(11-20)-oriented ordered CdS₀.₂Te₀.₈ surface (R3m), thickness t = 4.5 Å / PBEsol / specific surface energy 0.22 J/m²
TiTaGe2 (Amm2) / PBE / heat of formation -0.30 eV atom⁻¹
(10-10)-oriented Mg₃SSe₂ surface (P-3m1), thickness t = 13.1 Å / PET-OMat-S+D3(BJ) (machine-learned potential) / specific surface energy 1.36 J/m²
(010)-oriented ordered PdGe₀.₅Si₀.₅ surface (Pmc2₁), thickness t = 6.3 Å / PET-OMAD-S (machine-learned potential) / specific surface energy 1.69 J/m²
(11-20)-oriented C₂Cs₂Pt surface (P-3m1), thickness t = 11.5 Å / PBE0@PBE / CBM depth below vacuum 0.71 eV
Mo₇N₈Ru (P-3m1) / PET-OMat-S (machine-learned potential) / compression modulus 339 GPa
AlGa₅N₆ (Cm) / HSE06@PBE / computed maximum gap around the Fermi energy 3.373 eV / computed occupied-unoccupied gap 3.373 eV
ZrO₂ (zirconia) (P4₂/nmc) / HSE06 / computed direct gap E_g,dir 5.871 eV [experiment: ZrO2 (tetragonal, P42/nmc): smallest direct gap = 5.87 eV (film, nanostructure, 5 nm layers in Al2O3 nanolaminate, Al2O3 absorption subtracted, optical transmission and reflection)]
O₈Ta₂TiV (Cm) / rev-vdW-DF2 / net spin moment 0.20 μ_B/atom
CuAu-ordered GaSb₀.₅As₀.₅ / PBEsol / isotropic shear modulus μ (Hill approximation) 34.31 GPa / E_Hill 86.48 GPa / E_mix (ref. GaSb and GaAs, both F-43m) 28.01 meV/atom / Poisson's ratio ν_H in the Hill approximation 0.260 / polycrystalline longitudinal sound velocity 4.420 km s⁻¹ / polycrystalline transverse sound velocity 2.516 km s⁻¹
AgRh (P4/mmm) / PBE / density of states within about 0.4 eV of the Fermi energy 1.288 states/eV per atom / spin polarization around the Fermi energy -21.53 % / highest spin moment of any atom 0.527 Bohr magnetons
(010)-oriented ordered CdS₀.₆Se₀.₄ surface (Cm), thickness t = 8.5 Å / PET-MAD-S 1.6 (machine-learned potential) / specific surface energy 0.40 J/m²
rock-salt magnesium telluride / PBEsol / mean atomic volume 25.7 Å³/atom [experiment: MgTe (P63mc): volume = 33.00 Å³/atom (diffraction)]
Mg₃PbSe₆Sn₂ (C2/m) / PBE / compression modulus 54 GPa
(010)-oriented ordered NiGe₀.₅Si₀.₅ surface (Pmc2₁), thickness t = 17.0 Å / LDA (remark: doubtful: it includes the strain energy of another functional's geometry) / specific surface energy 2.44 J/m²
ordered In₀.₅Ga₀.₅P (Cm), neutral native P interstitial (Pᵢ), 36 atoms/cell / HSE06 (remark: doubtful) / net spin magnetic moment per cell 1 Bohr magnetons
FeSe₂ (iron diselenide) (Pa-3), (001) face, thickness t = 8.6 Å / r2SCAN (remark: doubtful) / CBM depth below vacuum 4.36 eV
ordered Si₀.₅Ge₂.₅N₄ (R-3m), neutral N-site vacancy (V_N) (next to 4 Ge), 28-atom supercell, elemental reference states / PBEsol / E_form 2.74 eV
K4HgAs2 (R-3m) / PET-MAD-S 1.6 (machine-learned potential) / heat of formation -0.58 eV atom⁻¹
(100)-oriented La₄N₂S₃ surface (Pnnm), thickness t = 6.8 Å / PET-OMAD-S (machine-learned potential) / specific surface energy 0.46 J/m²
Cr₃Fe₃Ir₂ (P-6m2), Pt-for-Fe substitution (Pt_Fe), site fraction 1/9 / LDA / density of states within about 0.4 eV of the Fermi energy 1.020 states/eV per atom
TiSi3C4 (P3m1) / PET-MAD-S 1.6 (machine-learned potential) / heat of formation -0.28 eV atom⁻¹
InAlO3 (C2/m) / MACE-MPA-0 (machine-learned potential) / lowest zone-centre optic mode frequency (negative when imaginary) 78.75 cm-1
Al₂Ga₃InP₆ (P1) / r2SCAN / mean atomic volume 21.2 Å³/atom
ordered AlSe₀.₈₇₅S₀.₁₂₅ (Cm), Pb-for-Al substitution (Pb_Al) (site 8 of 8), site fraction 1/16 / PBE+D3 (remark: doubtful: it includes the strain energy of another functional's geometry) / ΔE_sub 1.86 eV
AlInN₈Sc₆ (Pmmm), C-for-N substitution (C_N) (next to 1 Al and 5 Sc), 12.5% C-doped / PBE / lattice parameter a 3.196 angstrom / b-axis length 6.389 angstrom / c 9.063 angstrom / average distance from the impurity site to the 6 nearest atoms 2.271 angstrom / per-atom volume change ΔV/V_0 1.497 %
SSeSn (P6₃mc) / HSEsol / computed direct gap E_g,dir 1.559 eV
NiSi (nickel monosilicide) (Pmmn), Ge-for-Si substitution (Ge_Si), site fraction 1/16 / r2SCAN / ΔE_sub 0.68 eV
(100)-oriented Hg₂K surface (Imma), thickness t = 5.1 Å / PBEsol / specific surface energy 0.31 J/m²
CaMnSi (P4/nmm) / LDA / density of states within about 0.2 eV of the Fermi energy 0.763 states/eV per atom / spin polarization around the Fermi energy 2.46 % / highest spin moment of any atom 1.850 Bohr magnetons [experiment: ordered moment = 3.3 μB (for Mn, roughly, by neutron diffraction)]
(001)-oriented CoGeNiSi surface (P2₁/m), thickness t = 17.6 Å / PBE / computed energy band gap 0.00 eV
zinc-blende AlAs (F-43m), (110) surface, 18.2 Å film / SCAN (remark: doubtful: it includes the strain energy of another functional's geometry) / specific surface energy 0.87 J/m²